antiperovskite Ca3SnO, -1.5% uniaxial strain along [111]
functional: DFT-LDA
average volume per atom: 20.7 Å³/atom
expt.: unstrained Ca3SnO (Pm-3m): volume = 22.59 Å³/atom (diffraction)

Ga2SSe2 [C2/m]
functional: AM05
remark: doubtful: the gap is so narrow that the bands may be inverted
hole eff. mass (directional harmonic avg.): 0.525 m_e

AlB2-type chromium diboride, +2% biaxial strain in the (0001) plane, other dimensions held
functional: HSE06 hybrid DFT
calculated bandgap: 0.00 eV
expt.: unstrained CrB2 (P6/mmm): band gap = 0 eV (a metal, no gap)

CeCu2Sn2 [I4/mmm, No. 139]
functional: PET-OMat-S (machine-learned potential)
remark: without LO-TO splitting
ω_max(Γ): 198 cm⁻¹

Mg2Y2MnS6 [C2/m]
functional: TASK
maximum site-projected spin moment: 4.560 Bohr magnetons

BeHg3Te4 [I-42m, No. 121]
functional: DFT (PBEsol)
average volume per atom: 30.7 Å³/atom

Sr2CaRuO6 [I4/m], -1.6% biaxial strain in the (001) plane
functional: DFT-LDA
total magnetic moment per atom: 0.17 Bohr magnetons per atom

Sc2CoAs [Amm2, No. 38]
functional: HSE06 hybrid DFT
bulk modulus B: 113 GPa

Cu5Al7 [Amm2, No. 38]
functional: DFT (PBEsol)
theoretical density: 5.112 g/cm3
mean distance to the closest neighbouring atom: 2.543 Å
a-axis lattice constant: 3.734 Å
cell parameter along the b axis: 5.508 Å
c: 16.00 Å
Cu-site bond length averaged over the 12 nearest neighbours: 2.661 Å

Cr4TiC5 [R-3m, No. 166]
functional: PET-OMat-S (machine-learned potential)
formation energy per atom: -0.08 eV per atom

AgH4C2N3Te2 [P21/c, No. 14]
functional: vdW-DF3-opt1
remark: doubtful: it includes the strain energy of another functional's geometry
formation energy per atom: 0.02 eV per atom

In4BN4As [R3m], at 1 GPa
functional: DFT (PBEsol)
power reflection coefficient at 589 nm: 38.04 %
index of refraction at 589 nm: 2.824
optical extinction coefficient at a wavelength of 589 nm: 1.900
index of refraction at 193 nm: 1.611
optical extinction coefficient at a wavelength of 193 nm: 1.394

SrTlO6I [P312, No. 149]
functional: HSE06 hybrid DFT
average volume per atom: 15.3 Å³/atom

Ag2HgSnS2Se2 [Cm, No. 8]
functional: r2SCAN meta-GGA
average volume per atom: 26.4 Å³/atom

cadmium(II) oxide [Fm-3m, No. 225], +1% biaxial strain in the (001) plane
functional: HSE06 hybrid DFT
calculated min. direct gap: 2.181 eV
energy relative to the unstrained structure: 1.535 meV/atom
average in-plane stress (σ_xx + σ_yy)/2 (tensile > 0): 1.840 GPa
expt.: CdO (Fm-3m): smallest direct gap = 2.22 eV (polycrystal, optical, degenerate n-type, annealed at 800 C, Burstein-shifted, photocurrent spectroscopy)

UCoSb [F-43m]
functional: DFT (PBEsol)
frequency of the lowest Γ-point optical mode (negative values denote imaginary frequencies): 139.0 cm⁻¹

Al5N3As2 [Cm]
functional: MACE-MPA-0 (machine-learned potential)
average volume per atom: 14.7 Å³/atom

MgAg2F12 [P-4m2, No. 115]
functional: SevenNet-l3i5+D3(BJ) (machine-learned potential)
remark: doubtful: it relaxed to a cell whose proportions differ from the given one's by over 8%
frequency of the lowest Γ-point optical mode (negative values denote imaginary frequencies): -142.4 cm⁻¹

AlV3C2N2 [P-6m2]
functional: PET-OMat-S (machine-learned potential)
frequency of the lowest Γ-point optical mode (negative values denote imaginary frequencies): 75.32 cm⁻¹

Hf4C3O [R-3m, No. 166]
functional: r2SCAN meta-GGA
average volume per atom: 12.4 Å³/atom

wurtzite-stannite copper zinc silicon selenide, at 0.5 GPa
functional: HSE12
photon energy at which the absorption coefficient reaches 10 μm⁻¹: 3.541 eV
power reflection coefficient at 589 nm: 22.40 %
index of refraction at 589 nm: 2.797
optical extinction coefficient at a wavelength of 589 nm: 0.002
index of refraction at 193 nm: 2.671
optical extinction coefficient at a wavelength of 193 nm: 1.511

LaYTa2O8 [P2, No. 3], +1.2% shear strain between [010] and [001]
functional: CHGNet 0.3.0 (machine-learned potential)
energy relative to the unstrained structure: 0.256 meV/atom
shearing stress (τ): 0.509 GPa

VMnCoCu [Pmmm]
functional: DFT (PBEsol)
remark: doubtful
average volume per atom: 11.2 Å³/atom

In3AuAl3Ge2 [P-62m]
functional: r2SCAN+rVV10
remark: doubtful: it includes the strain energy of another functional's geometry
formation energy per atom: -0.01 eV per atom